First-principles data

crystal	space group	case	experiment	method	result
trigonal Ag₃In₃Sn₂	P3m1, no. 156	lead replacing indium (next to 9 In and 3 Sn), 1 in 12	-	DFT (LDA)	a-axis lattice constant 3.228 Å; lattice constant c 19.22 Å; doped-site bond distance d_avg, averaged over the 12 nearest neighbours 3.319 Å; per-atom volume change ΔV/V_0 1.050 %
trigonal In₅AlN₆	P3m1, no. 156	carbon replacing nitrogen (site 1 of 6), 1 in 18	-	DFT-r2SCAN	a-axis lattice constant 3.471 Å; lattice constant c 17.04 Å; doped-site bond distance d_avg, averaged over the 4 nearest neighbours 2.158 Å; per-atom volume change ΔV/V_0 0.414 %
tetragonal ordered Hf₀.₅Ti₀.₅O₂	I-4m2, no. 119	-	Hf0.5Ti0.5O2 (Pbcn): density 7.21 g/cm³	DFT-PBEsol	a-axis lattice constant 3.894 Å; lattice constant c 10.05 Å; density 6.327 g/cm3; mean NN distance 1.981 Å; min. internuclear distance 1.967 Å
hexagonal ordered W₀.₅Mo₀.₅SeTe	P-6m2, no. 187	antimony replacing molybdenum, 1 in 4	-	rev-vdW-DF2	a-axis lattice constant 3.518 Å; lattice constant c 13.30 Å; doped-site bond distance d_avg, averaged over the 6 nearest neighbours 2.733 Å; per-atom volume change ΔV/V_0 4.010 %
tetragonal FePt₂Ni	P4/mmm, no. 123	-	a = 3.871, c = 3.635 Å (ferronickelplatinum), density 15.39 g/cm³ (ferronickelplatinum, calculated from X-ray cell)	DFT-PBE	a-axis lattice constant 2.717 Å; lattice constant c 7.418 Å; density 15.30 g/cm3; mean NN distance 2.669 Å; min. internuclear distance 2.667 Å
wurtzite GaN	P63mc	Si substituting for Ga, 12.5% Si	-	DFT-PBEsol	a-axis lattice constant 3.175 Å; lattice constant c 5.196 Å; doped-site bond distance d_avg, averaged over the 4 nearest neighbours 1.794 Å; per-atom volume change ΔV/V_0 -0.344 %
trigonal ordered SnS₁.₅Te₀.₅	P3m1, no. 156	arsenic replacing tellurium, 1 in 4	-	PBE+D3(BJ)	a-axis lattice constant 3.713 Å; lattice constant c 12.09 Å; doped-site bond distance d_avg, averaged over the 3 nearest neighbours 2.700 Å; per-atom volume change ΔV/V_0 -1.222 %
triclinic ScInSiGeO₇	P1, no. 1	-	-	DFT-PBE	a-axis lattice constant 4.872 Å; unit-cell edge length b 5.505 Å; lattice constant c 5.509 Å
trigonal ordered Ga₀.₆₂₅Al₀.₃₇₅N	P3m1, no. 156	-	-	DFT-r2SCAN	a-axis lattice constant 3.154 Å; lattice constant c 20.45 Å
In2Si2O7	C2/m	-	a = 6.626, b = 8.604, c = 4.707 Å (single crystal, 300 K, single-crystal X-ray diffraction, on the paper's own axes)	DFT-PBE	a-axis lattice constant 6.712 Å; unit-cell edge length b 8.729 Å; lattice constant c 4.759 Å
monoclinic Ti₂N₂O	Cc, no. 9	-	-	DFT-r2SCAN	a-axis lattice constant 8.746 Å; unit-cell edge length b 5.141 Å; lattice constant c 5.527 Å; density 4.431 g/cm3; mean NN distance 1.890 Å; interaxial angle β in the conventional cell 122.5 deg
cubic ScZrCo₄	F-43m, no. 216	-	-	DFT-PBEsol	a-axis lattice constant 6.767 Å